{"compound": "α-zirconium", "system": "(0001) surface plane, 7.7 Å film", "method": "DFT-LDA", "density of states within about 0.2 eV of the Fermi energy [states/eV per atom]": 1.649}
{"compound": "Sr3CaHf2Sn2O12", "space_group": "P-4", "method": "DFT (PBEsol)", "remark": "doubtful: the cell and its end members may not have kept one structure", "energy of mixing ΔE_mix (reference states: Sr2HfSnO6 and Ca2HfSnO6, both in space group I4/m) [meV atom⁻¹]": 3.182}
{"compound": "zinc-blende ZnO", "system": "N on the O site, 12.5% N", "method": "PBEsol+D3", "calculated maximum bandgap in the neighbourhood of the Fermi energy [eV]": 0.493, "calculated HOMO-LUMO gap [eV]": 0.000, "experiment": "undoped ZnO (zinc blende, F-43m): band gap = 3.27 eV"}
{"compound": "Y2Si3N4O3", "space_group": "P-421m", "system": "(100) surface plane, 11.5 Å film", "method": "WC", "conduction band minimum below the vacuum level [eV]": 2.86}
{"compound": "alpha-cristobalite silicon dioxide", "method": "DFT (PBEsol)", "harmonic mean of the directional hole effective masses [mₑ]": 1.721}
{"compound": "B2 YRh", "method": "DFT (PBEsol)", "density of states within about 0.4 eV of the Fermi energy [states/eV per atom]": 0.443}
{"compound": "InN", "space_group": "F-43m", "method": "DFT (PBEsol)", "a-axis lattice constant [Å]": 4.980, "density [g/cc]": 6.929, "average nearest-neighbor distance [Å]": 2.156, "average distance between In and its 4 nearest neighbours [Å]": 2.156, "experiment": "a = 4.98 Å (cubic, 300 K), density = 6.97 g/cm³ (cubic, X-ray)"}
{"compound": "Pd2Se3S", "space_group": "Pc", "system": "As on the Se site (site 2 of 3), 8.33% As", "method": "optB88-vdW", "density of states within about 0.4 eV of the Fermi energy [states/eV per atom]": 0.543}
{"compound": "WMo3S3Te5", "space_group": "P1", "system": "P on the S site (site 3 of 3), 1 in 6", "method": "r²SCAN+rVV10", "a-axis lattice constant [Å]": 3.421, "cell length b [Å]": 5.887, "c [Å]": 13.72, "average distance from the dopant site to its 3 nearest neighbors [Å]": 2.384, "ΔV_atom/V_atom [%]": -0.975}
{"compound": "SrZnPF", "space_group": "P4/nmm", "method": "PET-OMat-S (machine-learned potential)", "volume [Å³/atom]": 18.6, "experiment": "volume = 18.31 Å³/atom (diffraction)"}
{"compound": "ε-Au3In", "system": "(100) surface plane, 7.1 Å film", "method": "revPBE+D3", "density of states within about 0.2 eV of the Fermi energy [states/eV per atom]": 0.424}
{"compound": "In4Al2B2SbAs7", "space_group": "Amm2", "method": "r2SCAN meta-GGA", "volume [Å³/atom]": 23.6}
{"compound": "aluminium nitride", "system": "neutral N vacancy, 36-atom cell", "method": "DFT (PBEsol)", "total magnetization of the cell [μ_B]": 1, "highest spin moment of any atom [μ_B]": 0.022}
{"compound": "strontium calcium titanium oxide SrCaTi2O6", "space_group": "I-42m", "system": "(100) surface plane, 10.9 Å film", "method": "HSE06 hybrid DFT", "calculated smallest direct gap [eV]": 4.098}
{"compound": "Ga2TeSe", "space_group": "R3m", "system": "2D sheet, 3 layers", "method": "HSE06@PBE", "remark": "doubtful", "ionization energy [eV]": 4.80}
{"compound": "bismuth orthoniobate", "space_group": "I41/amd", "method": "DFT (PBEsol)", "relative permittivity ε_r (electronic contribution, averaged over directions)": 5.287, "isotropically averaged refractive index n(λ → ∞)": 2.299, "linear birefringence (e-ray index minus o-ray index)": 0.247}
{"compound": "PtCoOSe", "space_group": "R3m", "system": "(11-20) surface plane, 6.3 Å film", "method": "DFT (PBE)", "surface energy σ [J m⁻²]": 0.59}
{"compound": "indium gallium antimonide InGaSb2", "space_group": "P3m1", "system": "(11-20) surface plane, 4.5 Å film", "method": "DFT (PBE)", "conduction band minimum below the vacuum level [eV]": 3.73}
{"compound": "yttrium scandium indium nitride Y2ScInN4", "space_group": "I-4m2", "system": "(100) surface plane, 9.6 Å film", "method": "DFT (PBE)", "ionization energy [eV]": 3.63}
{"compound": "hexagonal lanthanum oxysulphide", "system": "(11-20) surface plane, 8.0 Å film", "method": "DFT (PBEsol)", "ionization energy [eV]": 4.23}
{"compound": "B2 RuZr", "system": "(110) surface plane, 11.4 Å film", "method": "DFT (PBEsol)", "workfunction [eV]": 4.24}
{"compound": "lithium bismuthate", "space_group": "R-3", "method": "vdW-DF-cx", "harmonic mean of the directional hole effective masses [mₑ]": 3.266}
{"compound": "silver tetraiodobismuthate", "space_group": "Imma", "method": "DFT-LDA", "calculated VBM–CBM gap [eV]": 0.66, "experiment": "AgBiI4 (rudorffite, hexagonal setting, R-3m): band gap = 1.72 eV (powder, UV-vis diffuse reflectance)"}
{"compound": "beta-W-type Nb3In", "method": "DFT-LDA", "calculated VBM–CBM gap [eV]": 0.00, "experiment": "band gap = 0 eV (a metal, no gap)"}